BaNd2CoO5 (Immm): theory against experiment

Volume. Calculations give 15.29 Å³/atom with PET-OMat-S (machine-learned potential), 14.92 Å³/atom with HSE06, 13.97 Å³/atom with PBEsol, 15.09 Å³/atom with rigid-ion Morse (force field), 14.71 Å³/atom with r2SCAN and 15.01 Å³/atom with r²SCAN+U. Experiment gives 14.87 Å³/atom (diffraction).